## Nb$_{4}$As$_{2}$O [P$\bar{6}$m2, #187]
MACE-MPA-0 (machine-learned potential) results
volume: 16.4 Å³/atom

## Ru$_{2}$PS [Pmm2, #25]
LDA results
volume: 13.9 Å³/atom

## GaInN$_{2}$ [Cm, #8], uniaxially strained by +1.6% along [100]
PET-OMat-S (machine-learned potential) results
volume: 13.9 Å³/atom

## beta-Sn
revPBE+D3(BJ) results
volume: 26.7 Å³/atom
measured: volume 27.05 Å³/atom (diffraction)

## 1T-TaSe$_{2}$ [P$\bar{3}$m1, #164], external pressure of 2 GPa
rev-vdW-DF2 results
volume: 21.1 Å³/atom
measured: TaSe2 (P63/mmc) at ambient pressure: volume 21.58 Å³/atom (diffraction)

## Zr$_{2}$SrBaO$_{6}$ [Amm2, #38], (100)-plane biaxial strain: +1.6%
MACE-MPA-0 (machine-learned potential) results
volume: 15.5 Å³/atom

## CdZnSSe [R3m]
PBE results
volume: 24.8 Å³/atom

## NiLiO$_{2}$ [C2/m, #12], external pressure of 10 GPa
MACE-MPA-0 (machine-learned potential) results
volume: 8.1 Å³/atom

## In$_{2}$PAs [P$\bar{4}$m2, #115]
PBEsol results
volume: 26.7 Å³/atom

## MnCuAs [Pmm2, #25]
PBEsol results
volume: 13.7 Å³/atom

## Pb$_{2}$CaSb$_{2}$ [I4/mmm, #139], external pressure of 4 GPa
PBEsol results
volume: 29.1 Å³/atom

## NbB$_{2}$ [P6/mmm, #191], external pressure of 16 GPa
MS2 results
volume: 8.8 Å³/atom

## LaHfSr$_{2}$O$_{6}$ [Fm$\bar{3}$m, #225]
r2SCAN results
volume: 16.2 Å³/atom

## MnCu$_{3}$KS$_{4}$ [P$\bar{4}$3m, #215]
optB86b-vdW results
volume: 20.9 Å³/atom

## Ni$_{2}$CuO$_{4}$ [Fd$\bar{3}$m, #227]
PBEsol results
volume: 9.5 Å³/atom

## SnPbSeTe [P4/mmm, #123], (001)-plane biaxial strain: -1%
PBE results
volume: 31.3 Å³/atom

## CsLaAsCl [R3m]
PET-OMAD-S (machine-learned potential) results
volume: 34.3 Å³/atom

## ZrHf$_{4}$C$_{5}$ [I4/mmm, #139]
PBE results
volume: 12.6 Å³/atom

## Bi2Sb2S3Se3 [R3m], +0.5% uniaxial strain along [1-100]
PBE+D3(BJ) results
volume: 25.9 Å³/atom

## Al$_{3}$Ga$_{2}$Sb$_{5}$ [I$\bar{4}$m2, #119], external pressure of 6 GPa
PET-MAD-S 1.6 (machine-learned potential) results
volume: 26.6 Å³/atom

## Ga$_{2}$InYO$_{6}$ [P$\bar{3}$m1, #164]
PBEsol results
volume: 11.9 Å³/atom

## GaScYN$_{3}$ [P3m1, #156], (0001)-plane biaxial strain: -3%
PBE results
volume: 11.4 Å³/atom

## YScAlN3 [P3m1], +1% biaxial strain in the (0001) plane
PBEsol results
volume: 11.4 Å³/atom

## Ca2BiNbO6 [Pmm2]
SevenNet-0 (machine-learned potential) results
volume: 17.0 Å³/atom